First-principles data

Crystal; Symmetry; Case; lab value; Functional; Remark; Result
magnesium tin nitride; #156; -; -; DFT-LDA; doubtful; "elastic constant C44 47.70 GPa; Poisson's ratio (Hill average) 0.302; longitudinal speed of sound in a polycrystal 6.208 km/s; transverse speed of sound in a polycrystal 3.304 km/s; elastic Debye temperature 455.8 K"
MgCo₇O₈; #156; -; -; rigid-ion Morse (force field); not the ground state; "elastic constant C44 39.99 GPa; Poisson's ratio (Hill average) 0.370; longitudinal speed of sound in a polycrystal 5.746 km/s; transverse speed of sound in a polycrystal 2.606 km/s; elastic Debye temperature 382.2 K"
YScAlN₃; #156; -; -; PET-MAD-S 1.6 (machine-learned potential); -; "elastic constant C44 129.4 GPa; Poisson's ratio (Hill average) 0.235; longitudinal speed of sound in a polycrystal 8.426 km/s; transverse speed of sound in a polycrystal 4.962 km/s; elastic Debye temperature 728.1 K"
scandium oxide; #164; -; -; PET-OMat-S+D3(BJ) (machine-learned potential); -; elastic constant C44 92.86 GPa
Sn₆N; #163; -; -; GFN1-xTB (tight binding); -; elastic constant C44 78.86 GPa
VMoZn₆; #123; -; -; PET-MAD-S 1.6 (machine-learned potential); -; "elastic constant C44 100.3 GPa; Poisson's ratio (Hill average) 0.258; longitudinal speed of sound in a polycrystal 5.380 km/s; transverse speed of sound in a polycrystal 3.071 km/s; elastic Debye temperature 424.6 K"
simple cubic germanium; -; -; -; DFT (PBE); -; elastic constant C44 11.39 GPa
FeCoPt₃Ni₃; #115; -; -; SevenNet-l3i5 (machine-learned potential); -; elastic constant C44 117.5 GPa
Co₆PtPd; #123; -; -; SevenNet-0 (machine-learned potential); -; "elastic constant C44 64.33 GPa; Poisson's ratio (Hill average) 0.360; longitudinal speed of sound in a polycrystal 4.438 km/s; transverse speed of sound in a polycrystal 2.075 km/s; elastic Debye temperature 302.9 K"
MoAsBr; R3m; -; -; PET-MAD-S 1.6+D3(BJ) (machine-learned potential); -; "elastic constant C44 9.30 GPa; Poisson's ratio (Hill average) 0.304"
Fe₃Co₂Ni; #164; -; -; MACE-MPA-0 (machine-learned potential); -; elastic constant C44 68.04 GPa
Li₃In; #225; lattice parameters set to Li₃Hg values; -; DFT (PBEsol); -; "elastic constant C44 31.47 GPa; Poisson's ratio (Hill average) 0.272; longitudinal speed of sound in a polycrystal 4.104 km/s; transverse speed of sound in a polycrystal 2.298 km/s; elastic Debye temperature 297.7 K"
GaAl₂SbAs₂; #156; -; -; PET-MAD-S 1.6 (machine-learned potential); -; "elastic constant C44 32.04 GPa; Poisson's ratio (Hill average) 0.255; Vickers hardness (empirical estimate) 5.285 GPa; longitudinal speed of sound in a polycrystal 4.933 km/s; transverse speed of sound in a polycrystal 2.828 km/s; elastic Debye temperature 319.9 K"
BeHgS₂; #123; -; -; PET-MAD-S 1.6 (machine-learned potential); -; elastic constant C44 46.23 GPa
beryllium; #194; -; C44 162.5 GPa (single crystal, 298 K, adiabatic); DFT (PBEsol); -; "elastic constant C44 165.4 GPa; Drude plasma energy (mean over directions) 5.601 eV; Drude plasma energy (in the basal plane) 5.990 eV; Drude plasma energy (along c) 4.728 eV; resistivity times mean free path, ρλ (mean over directions) 19.77 10⁻¹⁶ Ω m²; resistivity times mean free path, ρλ (in the basal plane) 17.73 10⁻¹⁶ Ω m²"
t-tellurium; -; -; C44 30.94 GPa (trigonal, single crystal, 298 K), Poisson's ratio 0.33 (hexagonal), longitudinal speed of sound 2610 m/s, or 2.61 km/s, transverse speed of sound 1.41 km/s (polycrystal, 98% dense, ultrasonic pulse-echo), Debye temperature 153 K (trigonal); DFT (PBEsol); doubtful; "elastic constant C44 46.27 GPa; Poisson's ratio (Hill average) 0.233; longitudinal speed of sound in a polycrystal 3.211 km/s; transverse speed of sound in a polycrystal 1.894 km/s; elastic Debye temperature 197.2 K"
CaTi2SnO6; P4/mmm; -; -; MACE-MPA-0 (machine-learned potential); -; elastic constant C44 84.55 GPa
YGaN₂; #123; -; -; DFT (PBE); -; elastic constant C44 100.2 GPa
lonsdaleite (C); P63/mmc; -; "C (Fd-3m): Debye temperature 2230 K (compiled low-temperature limit); C (cubic, Fd-3m): Poisson's ratio 0.0704 (298 K, quasi-isotropic); C (diamond, Fd-3m): Vickers hardness 10060 kgf/mm², or 98.655 GPa (298 K), longitudinal speed of sound 17.5 km/s, transverse speed of sound 12.3 km/s (derived from measured elastic constants)"; CHGNet 0.3.0 (machine-learned potential); -; "elastic constant C44 161.1 GPa; Poisson's ratio (Hill average) 0.252; Vickers hardness (empirical estimate) 30.66 GPa; longitudinal speed of sound in a polycrystal 13.26 km/s; transverse speed of sound in a polycrystal 7.636 km/s; elastic Debye temperature 1411 K"
rock-salt indium arsenide; -; -; -; DFT (r2SCAN); -; elastic constant C44 22.26 GPa
MnCo₃; #187; -; -; MEAM (force field); -; "elastic constant C44 58.69 GPa; Poisson's ratio (Hill average) 0.329; longitudinal speed of sound in a polycrystal 5.718 km/s; transverse speed of sound in a polycrystal 2.888 km/s; elastic Debye temperature 430.1 K"
Sr₆N₂BiP; #225; -; -; DFT (PBE); -; "elastic constant C44 35.67 GPa; Poisson's ratio (Hill average) 0.175; longitudinal speed of sound in a polycrystal 4.519 km/s; transverse speed of sound in a polycrystal 2.837 km/s; elastic Debye temperature 307.4 K"
Cd₃Hg₅S₈; #156; -; -; Stillinger-Weber (force field); -; elastic constant C44 26.77 GPa
SrPbF4; R-3m; -; -; SevenNet-l3i5 (machine-learned potential); -; "elastic constant C44 31.09 GPa; Poisson's ratio (Hill average) 0.310; longitudinal speed of sound in a polycrystal 4.205 km/s; transverse speed of sound in a polycrystal 2.205 km/s; elastic Debye temperature 283.5 K"
body-centered cubic tantalum; -; -; C44 81.8 GPa (bcc, single crystal, 300 K, adiabatic); DFT (PBEsol); -; elastic constant C44 79.49 GPa
MgZnGe2O6; R3; -; -; rigid-ion Morse (force field); -; "elastic constant C44 60.00 GPa; Poisson's ratio (Hill average) 0.295; longitudinal speed of sound in a polycrystal 7.433 km/s; transverse speed of sound in a polycrystal 4.005 km/s; elastic Debye temperature 621.5 K"
ScGa2AlO6; R3; -; -; MACE-MPA-0 (machine-learned potential); -; "elastic constant C44 77.87 GPa; Poisson's ratio (Hill average) 0.306; longitudinal speed of sound in a polycrystal 7.781 km/s; transverse speed of sound in a polycrystal 4.112 km/s; elastic Debye temperature 632.2 K"
hcp aluminum; -; -; -; PET-MAD-S 1.6 (machine-learned potential); -; elastic constant C44 17.24 GPa
In3AlN4; P3m1; -; -; GFN1-xTB (tight binding); -; "elastic constant C44 24.64 GPa; Poisson's ratio (Hill average) 0.334; Vickers hardness (empirical estimate) 4.544 GPa; longitudinal speed of sound in a polycrystal 4.680 km/s; transverse speed of sound in a polycrystal 2.338 km/s; elastic Debye temperature 309.2 K"
Nb₅MoC₃P₃; #156; -; -; PET-MAD-S 1.6 (machine-learned potential); -; "elastic constant C44 117.8 GPa; Poisson's ratio (Hill average) 0.294; longitudinal speed of sound in a polycrystal 7.269 km/s; transverse speed of sound in a polycrystal 3.925 km/s; elastic Debye temperature 548.7 K"
Sc₂SeTe₂; #160; -; -; PET-OMAD-S+D3(BJ) (machine-learned potential); -; "elastic constant C44 21.79 GPa; Poisson's ratio (Hill average) 0.240"
InBGaAl₂As₅; #160; -; -; PET-OMAD-S (machine-learned potential); -; elastic constant C44 31.53 GPa